| Formula | Symmetry | System | Functional | Remark | Result | experimental value |
|---|---|---|---|---|---|---|
| Mo2NbSnS8 | Amm2 | - | r²SCAN+D3(BJ) | - | density of states within about 0.4 eV of the Fermi energy 0.396 states/eV per atom | - |
| PtCu6 | R-3, no. 148 | - | r²SCAN | - | mass per unit volume 11.31 g/cm^3; mean nearest-neighbour distance 2.539 Å; lattice parameter a 6.808 Å; lattice constant c 6.324 Å; average distance from the Pt site to its 12 nearest neighbors 2.592 Å | - |
| TiSn3S7Te | P3m1 | - | rev-vdW-DF2 | - | V/N 23.1 Å3/atom | - |
| Nb4Mn4Ni4Tl3Ga | P-43m, no. 215 | constrained to the Nb4Mn4Ni4Al3Ga lattice | HSE | - | density of states within about 0.4 eV of the Fermi energy 0.529 states/eV per atom | - |
| Hf5Pd | Cmmm, no. 65 | - | optPBE-vdW | - | density of states within about 0.2 eV of the Fermi energy 1.256 states/eV per atom | - |
| BiAsSe3 | R3m, no. 160 | - | HISS+SOC | - | calculated band-gap energy 0.69 eV | - |
| RbCl2 | I4/mmm | - | BEEF-vdW | - | calculated band-gap energy 2.98 eV | - |
| WCr3P6Sb2 | Cm, no. 8 | - | GGA-PBEsol | - | formation energy from the elements -0.27 eV atom⁻¹ | - |
| wurtzite mercury(II) selenide | - | - | PET-OMat-S (machine-learned potential) | - | V/N 30.9 Å3/atom | HgSe (F-43m): volume 28.15 Å³/atom (diffraction) |
| AuAlTiSe4 | I-4, no. 82 | constrained to the AgAlTiSe4 lattice | r²SCAN | - | median optical transition energy 3.142 eV | - |
| CdZnGeSe4 | I-4, no. 82 | (001) biaxial strain, ε = -3% | r²SCAN | - | V/N 25.0 Å3/atom | - |
| Ca6NAsBi2 | Fm-3m | - | MACE-MPA-0 (machine-learned potential) | without LO-TO splitting | highest optical phonon frequency at Γ 289 cm-1 | - |